Formula; Symmetry; Case; Method; Electron affinity (EA) [eV]; experimental value
orthorhombic SnSiO4; Pmn2_1, No. 31; (100) surface, 4.4 Å film; DFT-PBE; 6.94; -
antiferrodistortive TiSrO3; -; (100) surface, 11.1 Å film; DFT-HSE06; 3.18; TiSrO3 (perovskite, Pm-3m): electron affinity = 4.1 eV (single crystal)